DFT results

Al4Sb3As (P-43m, #215)
functional: DFT-PBE
computed band gap: 0.72 eV

GaAlPSb (Pmm2)
functional: GW (G0W0@PBE)
remark: doubtful: the step to a band edge, which was taken from another method's bands, may not hold here
computed band gap: 0.93 eV

GaP (R-3m, #166), under an applied pressure of 8 GPa
functional: GW (G0W0@PBE)
computed band gap: 1.16 eV
experiment: GaP (F-43m) at ambient pressure: band gap 2.35 eV

rock salt PbTe (Fm-3m, #225), uniaxial strain ∥ [001]: +2.4%
functional: GW (G0W0@PBE)
computed band gap: 1.06 eV
experiment: unstrained PbTe (Fm-3m): band gap 0.31 eV (direct)

Ti3Sr2BaO9 (Cmmm, #65)
functional: DFT-PBE
computed band gap: 1.80 eV

GaInO3 (R32, #155), applied [0001]–[1-100] shear of +3%
functional: DFT-PBE
computed band gap: 1.45 eV
experiment: unstrained GaInO3 (β-Ga2O3 type, C2/m): band gap 3.3 eV (approximate)

AlInPAs (P3m1, #156), (0001) plane strained biaxially by -1.6%
functional: HSE06@PBE
computed band gap: 1.28 eV

GeSiO4 (Cc), +1% biaxial strain in the (100) plane
functional: HSE06@PBE
computed band gap: 6.60 eV

Li2MgMn3O8 (R-3m)
functional: DFT-HSE06
computed band gap: 3.42 eV

In4Se3S (P3m1)
functional: PBE+D3(BJ)
computed band gap: 0.45 eV

rutile (TiO2)
functional: DFT-PBE
computed band gap: 1.90 eV
experiment: band gap 3.05 eV (rutile)

Sn3HfO8 (C222, #21), (001) plane strained biaxially by -2.25%
functional: PBE0@PBE
computed band gap: 5.07 eV

AlGaSc2O6 (R3, #146), (0001) plane strained biaxially by -3%
functional: HSEsol
computed band gap: 6.26 eV

W4S5Se3 (Pm, #6), Pm ordering, 25% unlike pairs
functional: optB88-vdW
computed band gap: 0.85 eV

ZnCdTe2 (P3m1, #156)
functional: DFT (LDA)
computed band gap: 0.39 eV

rock salt BaS (Fm-3m, #225)
functional: PBE+SOC
computed band gap: 2.18 eV
experiment: band gap 3.81 eV (NaCl type, single crystal, 2 K, indirect, X conduction band to Gamma valence band)